DFT results

| crystal | space group | system | theory | remark | result | lab value |
|---|---|---|---|---|---|---|
| trigonal Al1 As3 Ga2 In3 P3 | No. 157 | P31m atomic arrangement with 33% mixed pairs | PBE | - | volume per atom 25.0 Å³ per atom | - |
| cubic TlPbI3 (thallium lead triiodide) | No. 221 | at 6 GPa | MS2 | - | volume per atom 39.3 Å³ per atom | TlPbI3 (Cmcm) at ambient pressure: volume = 40.81 Å³/atom (diffraction) |
| monoclinic Cd5 Hg1 Se3 Te3 | No. 8 | - | CHGNet 0.3.0 (machine-learned potential) | - | volume per atom 33.2 Å³ per atom | - |
| hexagonal InTe (indium(II) telluride) | No. 187 | - | PBE+D3(BJ) | - | Hill shear modulus 13.50 GPa; Young's modulus E in the Hill approximation 33.99 GPa; c11 50.38 GPa; c12 17.96 GPa; c13 12.11 GPa | - |
| trigonal TiO2 (titanium(IV) oxide) | No. 154 | +2.4% (11-20) biaxial strain, out-of-plane dimension fixed | r2SCAN | doubtful | hole effective mass m_h* harmonically averaged over directions 1.749 m_0 | unstrained TiO2 (anatase, I41/amd): hole mass = 0.8 m_e |
| cubic boron monoarsenide | No. 216 | at 3 GPa | PBE+D3(BJ) | - | volume per atom 13.3 Å³ per atom | BAs (F-43m) at ambient pressure: volume = 13.63 Å³/atom (diffraction) |
| trigonal Ge2 Sc2 Te5 | No. 156 | P3m1 atomic arrangement with 36% mixed pairs | PET-MAD-S 1.6 (machine-learned potential) | doubtful: it includes the strain energy of another functional's geometry | formation enthalpy -0.77 eV atom⁻¹ | - |
| W4S5Se3 | P3m1 | -0.5% biaxial strain in the (0001) plane | LDA | - | calculated E_g^dir 1.035 eV | - |
| tetragonal Co1 F6 Mg1 Rb2 | No. 123 | - | PBE+U | - | maximum local spin moment 2.770 μ_B | - |
| YHf2Zr | Pmm2 | - | r2SCAN | - | volume per atom 24.6 Å³ per atom | - |
| TaNbN2 | P-6m2 | - | PBEsol+SOC | - | density of states N(E) averaged over approximately E_F ± 0.2 eV 0.192 states/eV per atom; average v_F 4.561 10⁵ m/s | - |
| Li6CoCl8 | Fm-3m | -0.8% biaxial strain in the (111) plane | PBE | - | maximum local spin moment 2.497 μ_B; E_strain 0.567 meV atom⁻¹; average in-plane stress (σ_xx + σ_yy)/2 (tensile > 0) -0.523 GPa | - |
| SnGeS2 | Pmn21 | on the lattice of SnGeSe2 | rev-vdW-DF2 | - | hole effective mass m_h* harmonically averaged over directions 0.441 m_0 | - |
| tetragonal F6 Mg1 Pb2 | No. 139 | - | r²SCAN+rVV10 | - | volume per atom 13.2 Å³ per atom | - |
| orthorhombic Al1 Pd1 | No. 62 | - | SevenNet-l3i5 (machine-learned potential) | - | volume per atom 14.6 Å³ per atom | - |
| trigonal Mo2 Se3 Te5 W2 | No. 156 | biaxially strained by -0.8% in the (0001) plane | rev-vdW-DF2 | - | lattice parameter a 3.420 angstrom; c-axis length 27.46 angstrom; mass per unit volume 8.563 g/cm^3; mean distance to the closest neighbouring atom 2.654 angstrom; shortest center-to-vertex distance in the W coordination polyhedron 2.719 angstrom; maximum first-shell bond length around tungsten 2.720 angstrom | - |
| rhombohedral CoAl (cobalt monoaluminide) | No. 166 | - | LAK | - | magnetization M 0.75 Bohr magnetons per atom | - |
| Hf2Se3Te | Cm | Cm order | PBE+D3(BJ) | - | mass per unit volume 7.843 g/cm^3; mean distance to the closest neighbouring atom 2.697 angstrom | - |
| tetragonal barium metatitanate | No. 99 | uniaxial strain ∥ [001]: -3% | PBE | - | electron effective mass m* 0.63 m_0 | unstrained BaTiO3 (P4mm): electron mass = 6.5 m_e |
| tetragonal In5 P4 Sb1 | No. 119 | uniaxial strain ∥ [100]: +2% | PET-MAD-S 1.6+D3(BJ) (machine-learned potential) | - | volume per atom 27.2 Å³ per atom | - |
| stishovite (SiO2) | P42/mnm | - | PBE | doubtful | K_0 271 GPa | bulk modulus = 300 GPa (stishovite, adiabatic, derived from shock data, shock Hugoniot data) |
| rhombohedral Cd1 N2 Ti1 | No. 166 | - | PBEsol | - | formation enthalpy -0.70 eV atom⁻¹ | - |
| trigonal C1 Ge1 Si1 Zr1 | No. 156 | - | PET-OMAD-S (machine-learned potential) | - | c44 32.11 GPa; ν_H 0.323; v_L (polycrystal) 5.672 km s⁻¹; polycrystalline shear wave velocity 2.902 km s⁻¹; θ_D from elastic constants 368.5 K | - |
| Fe1 P1 Te3 | - | 2D slab, +4% in-plane uniaxial strain perpendicular to the shortest lattice vector | LDA | - | mean distance to the closest neighbouring atom 2.434 angstrom; distance between the outermost atomic planes 2.918 angstrom; shortest center-to-vertex distance in the P coordination polyhedron 2.150 angstrom; maximum first-shell bond length around phosphorus 2.150 angstrom; in-plane lateral strain -1.363 % | - |